Simulation summary

Calculations on B20 MnSi (P213) with DFT (LDA) yield a magnetic moment of 0.3 μB/atom. Experiment gives it a saturation moment per atom of 0.2 μB (cubic B20, single crystal, SQUID magnetometry).
With DFT-r2SCAN, we obtain for Ni<sub>4</sub>SiO<sub>7</sub> (#173) a magnetic moment of 0.0 μB/atom.
With DFT-r2SCAN, we obtain for titanium difluoride (#225) a magnetic moment of 0.7 μB/atom.
Calculations on TaCrC<sub>2</sub> (#166) with AM05 yield a magnetic moment of 0.4 μB/atom.
Calculations on RbFeF<sub>3</sub> (#221) with MS2 (remark: not the ground state) yield a magnetic moment of 0.0 μB/atom. As measured, RbFeF3 (phase not stated) has a saturation moment per atom of 0.103 μB (1.46 K, weak spontaneous moment).
With revPBE, we obtain for La2FeBiO6 (R-3) (remark: not the ground state) a magnetic moment of 0.5 μB/atom.
Calculations on MnCoNi<sub>2</sub> (#25) (-4.5% biaxial strain parallel to (001), zero out-of-plane strain) with DFT-PBEsol (remark: doubtful) yield a magnetic moment of 0.9 μB/atom.
With DFT-PBEsol, we obtain for TiTaO<sub>4</sub> (#109) a magnetic moment of 0.1 μB/atom.
With DFT-r2SCAN, we obtain for MnFeNi<sub>6</sub> (#123) (ε_[001] = +3.6%, uniaxial) a magnetic moment of 1.4 μB/atom.
Calculations on NaMnZrO<sub>4</sub> (#74) with DFT-r2SCAN yield a magnetic moment of 0.0 μB/atom.
With vdW-DF, we obtain for V<sub>2</sub>PBr (#38) (external pressure of 10 GPa) a magnetic moment of 0.0 μB/atom.
With HSEsol, we obtain for NiAs-type CrTe (P63/mmc) a magnetic moment of 2.0 μB/atom. When CrTe (P63/mmc) is measured, the saturation moment per atom is 1.25 μB.
With DFT-PBE, we obtain for TaCrN<sub>2</sub> (#156) a magnetic moment of 0.3 μB/atom.
With DFT-r2SCAN, we obtain for Ba<sub>2</sub>HfMnO<sub>6</sub> (#123) a magnetic moment of 0.0 μB/atom.
With DFT-r2SCAN, we obtain for LaErPAs (#160) (ε_[0001] = +1.5%, uniaxial) a magnetic moment of 0.7 μB/atom.
With DFT-PBEsol, we obtain for Fe<sub>2</sub>Pd (#139) (at the lattice parameters of Fe<sub>2</sub>Ni) (remark: doubtful) a magnetic moment of 0.1 μB/atom.